DFT results

| Crystal | Symmetry | Case | Method | Remark | Result | measured |
|---|---|---|---|---|---|---|
| La<sub>2</sub>ScInO<sub>6</sub> | #12 | - | SevenNet-l3i5 (machine-learned potential) | - | bulk modulus 142 GPa | - |
| NaYCl2Br2 | R3m | - | r2SCAN | - | m<sub>h</sub>* (harmonic average over directions) 0.997 m_e | - |
| SnSe | P21/m | -1% uniaxial strain along [100] | HSE06 | doubtful | m<sub>h</sub>* (harmonic average over directions) 0.142 m_e | unstrained SnSe (orthorhombic, Pnma): hole mass = 0.15 m_e (density-of-states) |
| BAl<sub>6</sub>As<sub>6</sub>Sb | #160 | - | MACE-MPA-0 (machine-learned potential) | - | lowest Γ-point phonon frequency excluding acoustic modes (imaginary reported as negative) 32.77 cm^-1 | - |
| ordered Si<sub>0.2</sub>Ge<sub>0.8</sub> | #166 | at 3 GPa | mBJ | - | m<sub>h</sub>* (harmonic average over directions) 0.146 m_e | - |
| C2CdN2Se2 | P21/c | - | vdW-DF3-opt2 | - | formation energy from the elements 0.27 eV per atom | - |
| Nb5Te4 | I4/m | -0.5% biaxial strain in the (001) plane | PBEsol | - | V/N 21.1 Å^3/atom | unstrained Nb5Te4 (I4/m): volume = 21.63 Å³/atom (diffraction) |
| MgNi<sub>2</sub>Te<sub>3</sub> | #182 | -1.6% biaxial strain in the (0001) plane | PET-OMat-S (machine-learned potential) | - | strain energy 2.816 meV per atom; mean in-plane stress σ<sub>∥</sub> (positive = tensile) -1.317 GPa | - |